{"formula": "ZnKSb", "sg": "P6_3mc, no. 186", "xc": "PET-OMAD-S (machine-learned potential)", "formation energy per atom [eV/atom]": -0.28}
{"formula": "zinc-blende indium(III) phosphide", "case": "-3% (001) biaxial strain", "xc": "Vashishta (force field)", "cell volume per atom [Å3/atom]": 24.7, "experimental value": "unstrained InP (F-43m): volume = 25.03 Å³/atom (diffraction)"}
{"formula": "AgYCs2F6", "sg": "Fm-3m, no. 225", "case": "+4.5% biaxial strain parallel to (110), zero out-of-plane strain", "xc": "DFT-PBE", "remark": "doubtful", "mh* (harmonic average over directions) [m0]": 2.452}
{"formula": "MoSi2-type Ni2Ta", "xc": "DFT-PBEsol", "frequency of the lowest Γ-point optical mode (negative values denote imaginary frequencies) [1/cm]": 176.6}
{"formula": "Mo2WTa2", "sg": "I4mm, no. 107", "case": "+0.75% (001) biaxial strain", "xc": "WC", "calculated energy gap [eV]": 0.00}
{"formula": "fluorite-type barium dichloride", "xc": "GW (G0W0 from PBE)", "calculated Eg^dir [eV]": 7.917}
{"formula": "ZrHfO4", "sg": "P-4m2", "xc": "MACE-MPA-0 (machine-learned potential)", "cell volume per atom [Å3/atom]": 11.5}
{"formula": "CSi7", "sg": "Pmm2, no. 25", "case": "under 2 GPa pressure", "xc": "DFT-HSE06", "calculated energy gap [eV]": 0.00}
{"formula": "filled skutterudite Fe4LaP12", "case": "+2.25% (001) biaxial strain", "xc": "r2SCAN+rVV10", "average of the two in-plane principal stresses (tension taken as positive) [GPa]": 7.962}
{"formula": "HgZn3SeSTe2", "sg": "Cm", "xc": "DFT (LDA)", "calculated Eg^dir [eV]": 0.437}
{"formula": "WMoS4", "case": "sheet, -1.5% biaxial strain in its plane", "xc": "HSE06@PBE", "calculated Eg^dir [eV]": 2.421}
{"formula": "NiPtSi2", "sg": "Pmn2_1, no. 31", "case": "-3% [010] uniaxial strain", "xc": "DFT-PBEsol", "cell volume per atom [Å3/atom]": 13.3}
{"formula": "TaSc3O7", "sg": "C222_1, no. 20", "xc": "DFT-PBE", "effective mass of electrons [m0]": 1.48}
{"formula": "Mn3NiN (manganese nickel nitride)", "sg": "P4/mmm, no. 123", "case": "+1% [110] uniaxial strain", "xc": "DFT-PBEsol", "cell volume per atom [Å3/atom]": 10.2, "experimental value": "unstrained Mn3NiN (Pm-3m): volume = 11.74 Å³/atom (diffraction)"}
{"formula": "ordered ZnGe0.5Si0.5N2", "sg": "P2_1, no. 4", "case": "+1.5% (001) biaxial strain", "xc": "DFT-PBEsol", "maximum first-shell bond length around germanium [angstrom]": 1.878, "εzz (z normal to the (001) plane) [%]": -0.997}
{"formula": "CsNC", "sg": "Amm2, no. 38", "case": "keeping the CsNO lattice", "xc": "DFT (LDA)", "calculated Eg^dir [eV]": 4.497}
{"formula": "Pt3TeSe5", "sg": "P3m1", "xc": "PBE+D3(BJ)", "formation energy per atom [eV/atom]": -0.36}
{"formula": "tetragonal barium titanium oxide", "sg": "P4mm, no. 99", "case": "under 4 GPa pressure", "xc": "PBEsol+U", "remark": "doubtful", "frequency of the lowest Γ-point optical mode (negative values denote imaginary frequencies) [1/cm]": 174.2}
{"formula": "Al2BiLaO6", "sg": "P4/mmm, no. 123", "xc": "DFT (LDA)", "formation energy per atom [eV/atom]": -3.12}
{"formula": "ordered SrHf0.5Ti0.5O3", "sg": "I4/m, no. 87", "xc": "DFT-PBEsol", "remark": "doubtful: it includes the strain energy of another functional's geometry", "formation energy per atom [eV/atom]": -3.31}
{"formula": "NaCl-type hafnium monocarbide", "xc": "DFT-PBE", "VRH Poisson's ratio": 0.194, "polycrystalline longitudinal elastic wave velocity vl [km s⁻¹]": 6.218, "speed of sound (shear waves, polycrystal) [km s⁻¹]": 3.830, "elastic Debye temperature θD [K]": 541.5, "experimental value": "Poisson's ratio = 0.17 (rock salt), Debye temperature = 461 K (NaCl type, 298 K, diffraction, X-ray Debye-Waller factors)"}
{"formula": "wurtzite zinc(II) sulfide", "case": "-3.6% (11-20) biaxial strain", "xc": "HSE06@PBE", "calculated Eg^dir [eV]": 3.350, "experimental value": "unstrained ZnS (2H, P63mc): band gap = 3.91 eV (2 K, gap at Gamma)"}
{"formula": "HfSiC2", "sg": "P63mc", "case": "+1.6% biaxial strain in the (0001) plane", "xc": "PET-MAD-S 1.6 (machine-learned potential)", "cell volume per atom [Å3/atom]": 13.4}
{"formula": "AlBAs2", "case": "sheet, on the lattice of AlBP2", "xc": "PBEsol+SOC", "conduction band minimum below the vacuum level [eV]": 3.54}